Calculated properties

Within bond-order (force field), hexagonal cadmium telluride (uniaxial [0001] strain of -1%) (remark: without LO-TO splitting) is found to have a top optical phonon of 186 cm-1. Experiment gives unstrained CdTe (F-43m) a highest zone-centre phonon of 141 cm⁻¹ (Raman scattering).

Within r2SCAN, InIrFeHf (F-43m) ((110)-plane biaxial strain: +2.4%, cell clamped out of plane) (remark: without LO-TO splitting) is found to have a top optical phonon of 209 cm-1.